DFT results

compound & space group & case & theory & result & experiment \\
\hline
cubic AgCuSi & F-43m & - & DFT-r2SCAN & volume 16 Å³/atom & - \\
monoclinic HfTiO4 & C2/m & - & DFT-HSE06 & theoretical smallest direct gap 4.595 eV & - \\
monoclinic MgMoO4 & C2/c & - & HSE06+BSE & binding energy of the lowest direct exciton 1.280 eV; energy of the lowest bright exciton 3.354 eV; refractive index at 589 nm with excitons 2.190 & MgMoO4 (C2/m): refractive index 1.84 (powder, at 589 nm, greatest principal value, grain immersion in white light) \\
tetragonal Sc4TiC4 & I4/m & - & MACE-MPA-0 (machine-learned potential) & elastic constant C44 73.42 GPa; Poisson's ratio (Hill average) 0.238; longitudinal speed of sound in a polycrystal 8.098 km/s; transverse speed of sound in a polycrystal 4.749 km/s; elastic Debye temperature 654.4 K & - \\
orthorhombic ZrHf2CN2 & Imm2 & - & DFT-r2SCAN & formation energy -1.7 eV/atom & - \\
CoPtF6 & R-3 & -1.6% biaxial strain in the (10-10) plane & DFT-r2SCAN & largest spin moment on one atom 2.684 μB; energy relative to the unstrained cell 1.682 meV/atom; mean in-plane stress, positive in tension -1.363 GPa & - \\
Ti3BC3 & P4/mmm & on the lattice of Sc3BC3 & DFT-PBEsol & mean distance to the nearest neighbour 1.864 Å; mean distance from the Ti site to its first shell of neighbours 2.304 Å & - \\
rock-salt YN & Fm-3m & +2.4% shear strain between [001] and [110] & MACE-MPA-0 (machine-learned potential) & energy relative to the unstrained cell 3.396 meV/atom; shear stress 3.050 GPa & - \\
double perovskite Sr2AlTaO6 & Fm-3m & at 2.5 GPa & DFT-r2SCAN & theoretical smallest direct gap 4.133 eV & - \\
orthorhombic ZrCoZn & Cmcm & - & OFR2 & formation energy -0.4 eV/atom & - \\
Nb & Im-3m & +2% biaxial strain in the (001) plane & DFT-r2SCAN & volume 18 Å³/atom & unstrained Nb (Im-3m): volume 18.07 Å³/atom (diffraction) \\
Ti2Au2C & R-3m & - & DFT-PBEsol & elastic constant C33 287.6 GPa; elastic constant C44 66.76 GPa; Drude plasma energy (mean over directions) 2.558 eV; Drude plasma energy (in the basal plane) 2.414 eV; Drude plasma energy (along c) 2.822 eV; resistivity times mean free path, ρλ (mean over directions) 24.21 10⁻¹⁶ Ω m² & - \\
triclinic InB3AsPSb2 & P1 & - & HSE12 & theoretical band gap 0.8 eV & - \\
Ag2TaPO6 & P-1 & - & DFT-PBEsol & static dielectric constant 13 & - \\
tetragonal CuPt4 & I4/m & +1.6% biaxial strain in the (001) plane & DFT-PBEsol & volume 14 Å³/atom & - \\
cubic Mo6AlGe & Pm-3 & - & DFT-PBEsol & formation energy -0.2 eV/atom & - \\